According to PET-OMat-S (machine-learned potential), Ga3PAsSb (space group P3m1) has a shear modulus (VRH average) of 35.12 GPa, a Young's modulus (Voigt–Reuss–Hill average) of 87.30 GPa, a single-crystal elastic constant C11 of 106.5 GPa, a single-crystal elastic constant C12 of 33.32 GPa, a single-crystal elastic constant C13 of 27.19 GPa and a single-crystal elastic constant C33 of 120.8 GPa.

According to DFT (PBEsol), silicon (space group Ia-3) (remark: doubtful) has a shear modulus (VRH average) of 66.51 GPa, a Young's modulus (Voigt–Reuss–Hill average) of 160.9 GPa, a Poisson's ratio (Hill) of 0.209, an estimated Vickers hardness (empirical correlation) of 10.04 GPa, a longitudinal wave speed cL in a polycrystal of 8.360 km/s and a transverse elastic wave velocity in the polycrystal of 5.068 km/s. In the lab, Si (Fd-3m) shows a shear modulus of 68.1 GPa (treated as isotropic solid), a Young's modulus of 161 GPa (polycrystal, approximate value), a longitudinal speed of sound of 8.43 km/s (approximate) and a transverse speed of sound of 5.84 km/s. In the lab, Si (cubic, Fd-3m) shows a Poisson's ratio of 0.28. In the lab, Si (diamond, Fd-3m) shows a Knoop hardness of 1150 kgf/mm² (300 K).

At the DFT (r2SCAN) level, Al2NP (space group P3m1) shows a shear modulus (VRH average) of 68.60 GPa, a Young's modulus (Voigt–Reuss–Hill average) of 173.4 GPa, a single-crystal elastic constant C11 of 210.9 GPa, a single-crystal elastic constant C12 of 73.60 GPa, a single-crystal elastic constant C13 of 65.47 GPa and a single-crystal elastic constant C33 of 276.1 GPa.

According to PET-MAD-S 1.6 (machine-learned potential), Ti4PdPt3Si4 (space group P-43m) has a shear modulus (VRH average) of 71.66 GPa, a Young's modulus (Voigt–Reuss–Hill average) of 189.2 GPa, a single-crystal elastic constant C11 of 245.3 GPa, a single-crystal elastic constant C12 of 140.2 GPa, a single-crystal elastic constant C44 of 88.24 GPa and a Poisson's ratio (Hill) of 0.320.

At the PET-MAD-S 1.6+D3(BJ) (machine-learned potential) level, Al4PAs2Sb (space group Cm) shows a shear modulus (VRH average) of 37.59 GPa, a Young's modulus (Voigt–Reuss–Hill average) of 94.90 GPa, a Poisson's ratio (Hill) of 0.263, an estimated Vickers hardness (empirical correlation) of 5.675 GPa, a longitudinal wave speed cL in a polycrystal of 5.670 km/s and a transverse elastic wave velocity in the polycrystal of 3.218 km/s.

At the PET-MAD-S 1.6 (machine-learned potential) level, TaP (space group I41md) shows a shear modulus (VRH average) of 98.13 GPa, a Young's modulus (Voigt–Reuss–Hill average) of 246.5 GPa, a single-crystal elastic constant C11 of 298.7 GPa, a single-crystal elastic constant C12 of 128.4 GPa, a single-crystal elastic constant C13 of 109.3 GPa and a single-crystal elastic constant C33 of 237.4 GPa.

According to PET-MAD-S 1.6 (machine-learned potential), Y2InN3 (space group P-3m1) has a shear modulus (VRH average) of 103.5 GPa, a Young's modulus (Voigt–Reuss–Hill average) of 253.8 GPa, a single-crystal elastic constant C11 of 305.9 GPa, a single-crystal elastic constant C12 of 87.80 GPa, a single-crystal elastic constant C13 of 72.91 GPa and a single-crystal elastic constant C33 of 311.1 GPa.

According to SevenNet-l3i5 (machine-learned potential), Ti3Mo3Al2C4 (space group P-3m1) has a shear modulus (VRH average) of 79.26 GPa, a Young's modulus (Voigt–Reuss–Hill average) of 207.6 GPa, a single-crystal elastic constant C11 of 280.3 GPa, a single-crystal elastic constant C12 of 114.5 GPa, a single-crystal elastic constant C13 of 138.0 GPa and a single-crystal elastic constant C33 of 301.5 GPa.

According to DFT (r2SCAN), Ge3Si (space group P-4m2) has a shear modulus (VRH average) of 58.93 GPa, a Young's modulus (Voigt–Reuss–Hill average) of 141.5 GPa, a single-crystal elastic constant C11 of 165.2 GPa, a single-crystal elastic constant C12 of 22.16 GPa and a single-crystal elastic constant C13 of 49.05 GPa.

According to DFT (PBE), MgCdSe2 (space group R3m) (same cell size and shape as MgCdS2) has a shear modulus (VRH average) of 9.24 GPa, a Young's modulus (Voigt–Reuss–Hill average) of 26.70 GPa, a single-crystal elastic constant C11 of 98.77 GPa, a single-crystal elastic constant C12 of 75.28 GPa and a single-crystal elastic constant C13 of 69.07 GPa.

At the PET-MAD-S 1.6 (machine-learned potential) level, MgIn2As2 (space group R-3m) shows a shear modulus (VRH average) of 25.60 GPa, a Young's modulus (Voigt–Reuss–Hill average) of 66.52 GPa, a single-crystal elastic constant C11 of 91.65 GPa, a single-crystal elastic constant C12 of 35.12 GPa, a single-crystal elastic constant C13 of 34.01 GPa and a single-crystal elastic constant C33 of 108.6 GPa.

At the GFN1-xTB (tight binding) level, fcc iridium shows a shear modulus (VRH average) of 108.6 GPa, a Young's modulus (Voigt–Reuss–Hill average) of 278.3 GPa, a single-crystal elastic constant C11 of 350.4 GPa, a single-crystal elastic constant C12 of 142.9 GPa, a single-crystal elastic constant C44 of 111.9 GPa and a Poisson's ratio (Hill) of 0.281. As measured, it has a shear modulus of 220 GPa (fcc), a Young's modulus of 524 GPa (fcc), a C11 of 600 GPa (fcc, 298 K, adiabatic), a C12 of 242 GPa (single crystal, 300 K), a C44 of 270 GPa (0 K) and a Poisson's ratio of 0.26 (fcc, 293 K).

According to PET-OMat-S (machine-learned potential), YInN2 (space group P4/mmm) has a shear modulus (VRH average) of 97.90 GPa, a Young's modulus (Voigt–Reuss–Hill average) of 240.5 GPa, a single-crystal elastic constant C11 of 294.0 GPa, a single-crystal elastic constant C12 of 57.05 GPa, a single-crystal elastic constant C13 of 90.37 GPa and a single-crystal elastic constant C33 of 264.7 GPa.

According to PET-OMat-S (machine-learned potential), TaAgAl2 (space group I4/mmm) has a shear modulus (VRH average) of 44.04 GPa, a Young's modulus (Voigt–Reuss–Hill average) of 117.9 GPa, a single-crystal elastic constant C11 of 201.0 GPa, a single-crystal elastic constant C12 of 72.41 GPa, a single-crystal elastic constant C13 of 100.6 GPa and a single-crystal elastic constant C33 of 150.2 GPa.

At the DFT (r2SCAN) level, zinc-blende InP (space group F-43m) shows a shear modulus (VRH average) of 34.61 GPa, a Young's modulus (Voigt–Reuss–Hill average) of 88.89 GPa, a single-crystal elastic constant C11 of 98.51 GPa, a single-crystal elastic constant C12 of 53.74 GPa and a single-crystal elastic constant C44 of 46.35 GPa. Experimentally, InP (F-43m) has a shear modulus of 34.3 GPa (isotropic average of measured elastic constants), a Young's modulus of 92 GPa (zincblende, single crystal, 300 K, any direction within (111) plane, derived from measured elastic constants, ultrasound velocity), a C11 of 101.1 GPa (zincblende, 300 K), a C12 of 57.6 GPa (single crystal, 298 K) and a C44 of 46 GPa (cubic ZnS structure).

At the MEAM (force field) level, Mn5Fe3 (space group I4/mmm) shows a shear modulus (VRH average) of 45.26 GPa, a Young's modulus (Voigt–Reuss–Hill average) of 123.4 GPa, a single-crystal elastic constant C11 of 227.2 GPa, a single-crystal elastic constant C12 of 90.52 GPa, a single-crystal elastic constant C13 of 133.2 GPa and a single-crystal elastic constant C33 of 182.0 GPa.